DFT results

With PET-MAD-S 1.6+D3(BJ) (machine-learned potential), we obtain for Mo1 S1 Se1 in #164 an atomic volume of 19.2 Å^3/atom. Calculations on ordered Li2Zr0.5Ti0.5SiO5 in #99 ((001)-plane biaxial strain: +2.4%, cell clamped out of plane) with RPBE yield an electron effective mass m* of 2.29 mₑ. With RPBE, we obtain for I1 Pb2 Sb1 in #156 a calculated lowest direct band-gap energy E_dir of 0.590 eV. With HSE06@PBE, we obtain for LiTaO3 in Pm-3m a calculated band-gap energy of 4.09 eV. Measurements on LiTaO3 (R3c) find a band gap of 4.71 eV (UV absorption edge). Calculations on YAlO3 in I4/mcm with MACE-MPA-0 (machine-learned potential) yield a lowest zone-centre optic mode frequency (negative when imaginary) of -179.7 cm^-1. With DFT-PBEsol, we obtain for AlBBi2 in R3m (at 3 GPa) a lattice parameter a of 4.070 Å, a lattice parameter c of 20.77 Å, a crystallographic density D_x of 7.619 g cm⁻³, a nearest-neighbor distance averaged over all atoms of 2.438 Å and a mean distance between the bismuth site and the 4 closest atoms of 2.535 Å. Calculations on Ta4MoC5 in R-3m (-1.5% biaxial strain in the (10-10) plane) with DFT-PBEsol yield a density of states within about 0.2 eV of the Fermi energy of 0.357 states/eV per atom, a strain energy E_s of 11.02 meV/atom and a direction-averaged in-plane stress σ_ip (positive for tension) of -10.92 GPa. With PBE+D3(BJ), we obtain for diamond (C) a B_0 of 441 GPa. Experimentally, it has a bulk modulus of 442 GPa (cubic, 298 K). Calculations on C1 Hf4 Sb4 in #139 with SCAN yield a density of states within about 0.2 eV of the Fermi energy of 0.800 states/eV per atom. Calculations on TiTaO4 (titanium tantalum oxide) in #119 with DFT-r2SCAN (remark: doubtful: it includes the strain energy of another functional's geometry) yield a ΔE_f of -3.10 eV/atom. With DFT-PBE, we obtain for rutile ZnF2 in #136 (+1.6% isotropic strain within the (001) plane) (remark: doubtful) an orientationally averaged effective hole mass (harmonic average) of 1.711 mₑ. With GFN1-xTB (tight binding), we obtain for ordered TiPtS0.5Se3.5 in #156 (remark: doubtful: it relaxed to a cell whose proportions differ from the given one's by over 8%) an atomic volume of 18.6 Å^3/atom. Calculations on C1 Ge2 Pb1 Si2 in #156 with PET-OMat-S (machine-learned potential) yield a ΔE_f of 0.30 eV/atom. With DFT (LDA), we obtain for TaW2Mo2C5 (tantalum tungsten molybdenum carbide) in #187 (ordering with P-6m2 symmetry, 13% of pairs unlike) (remark: doubtful: it includes the strain energy of another functional's geometry) a ΔE_f of -0.29 eV/atom. Calculations on ordered PbZr0.5Ti0.5O3 in #99 with DFT-PBEsol yield an atomic volume of 13.5 Å^3/atom. Calculations on Fe2GeO4 in Fd-3m with DFT-PBEsol yield a ΔE_f of -1.33 eV/atom. With PET-MAD-S 1.6 (machine-learned potential), we obtain for beta-Li2TiO3 (+1% isotropic strain within the (100) plane) an atomic volume of 8.9 Å^3/atom. Experiment gives unstrained Li2TiO3 (C2/c) a volume of 8.86 Å³/atom (diffraction). Calculations on BiIn2GaO6 (bismuth indium gallium oxide) in #146 with MACE-MPA-0 (machine-learned potential) (remark: without LO-TO splitting) yield a maximum zone-center phonon frequency (no LO-TO splitting) of 574 cm^-1. Calculations on Sn2SSe3 in P-3m1 (P-3m1 order with 12% unlike pairs) with PBE+D3(BJ) yield an atomic volume of 24.7 Å^3/atom. With DFT-PBE, we obtain for Li8CoS6 (lithium cobalt sulfide) in #185 a density of states within about 0.4 eV of the Fermi energy of 0.390 states/eV per atom, a DOS spin polarization near E_F of -2.48 % and a largest local magnetic moment (spin contribution) of 2.396 Bohr magnetons. With DFT-PBE, we obtain for a 2D form of VCrCl6 (vanadium chromium chloride) (isotropic in-plane strain of +0.75%) a WF of 5.83 eV. With PET-OMAD-S (machine-learned potential), we obtain for F2 Hf1 Mo1 O4 in #47 (remark: without LO-TO splitting) a maximum zone-center phonon frequency (no LO-TO splitting) of 901 cm^-1. Calculations on As1 Ba2 O6 V1 in #123 with DFT-PBE yield a calculated band-gap energy of 0.00 eV. With DFT (LDA), we obtain for Al1 B5 N6 in #38 a calculated lowest direct band-gap energy E_dir of 2.756 eV.